First-principles data

At the rev-vdW-DF2 level, WMoO6 (space group P2_1/m) shows an average volume per atom of 12.7 Å3/atom.
At the r²SCAN level, TaTiC2 (space group P-6m2) shows a formation energy of -0.18 eV per atom.
At the RPBE level, Cu3Au-type Pt3In shows a Fermi velocity averaged over the Fermi surface of 4.033 10⁵ m/s.
According to GGA-PBE, CoNiSi2 (space group P2_1) has a minimum distance from Si to its nearest neighbors of 2.319 Å and a maximum distance from Si to its first-shell neighbors of 2.792 Å.
At the PET-OMAD-S (machine-learned potential) level, GeSi5 (space group C2/m) shows an average volume per atom of 20.4 Å3/atom.
At the HSEsol level, InAlN2 (space group P3m1) shows a calculated smallest direct gap of 2.054 eV. When Al0.5In0.5N (alloy, wurtzite, P63mc) is measured, the optical gap is 2.56 eV (film, sputtered on sapphire, degenerate n-type 10^20-10^21 cm-3, Burstein-Moss shifted).
At the LDA level, PdCu2AuSn2 (space group I4mm) shows an average volume per atom of 16.5 Å3/atom.
According to GGA-PBEsol, Li2AgAl (space group F-43m) has a lattice parameter along the a axis of 6.227 Å, a ρ_calc of 4.091 g/cm³ and a mean distance to the closest neighbouring atom of 2.696 Å. Experimentally, it has a = 6.35 Å (diffraction).
According to GGA-PBEsol, ZrNi5 (space group F-43m) has a formation energy of -0.34 eV per atom. Measurements on ZrNi5 (F-43m) find a formation enthalpy of -209.9 kJ/mol (powder, calorimetry).
At the B3LYP level, zinc-blende MgO shows a calculated smallest direct gap of 5.649 eV. As measured, MgO (magnesia, Fm-3m) has a band gap of 7.8 eV.
At the r²SCAN level, GaAlN2 (space group P3m1) (-1.5% (0001) biaxial strain) shows a hole effective mass (harmonic mean over directions) of 0.686 m0.
According to HSE06@PBE, Na2ZnSiO4 (space group C222_1) has a calculated E_gap of 5.03 eV.
According to r²SCAN, Ti4C3N (space group Pm-3m) has an isotropic Poisson ratio (VRH) of 0.198, a longitudinal sound speed in the polycrystalline material of 10.47 km s⁻¹, an isotropic aggregate V_S of 6.422 km s⁻¹ and a θ_D from the mean sound velocity of 980.2 K.
According to PET-OMat-S (machine-learned potential), Cu2Tl2SSe3 (space group C2) has a formation energy of -0.23 eV per atom.
According to MACE-MPA-0 (machine-learned potential), La2CuTiO6 (space group Fm-3m) has an arithmetic mean of the Voigt and Reuss shear moduli of 50.53 GPa, an E_Hill of 138.8 GPa, a single-crystal elastic constant C11 of 221.2 GPa, a single-crystal elastic constant C12 of 164.0 GPa, a single-crystal elastic constant C44 of 74.01 GPa and an isotropic Poisson ratio (VRH) of 0.374.
At the GGA-PBE level, TaNbFe4In2 (space group R-3m) (in the unit cell of TaNbFe4Al2) shows a mean distance to the closest neighbouring atom of 2.557 Å and an In-site bond length averaged over the 8 nearest neighbours of 2.558 Å.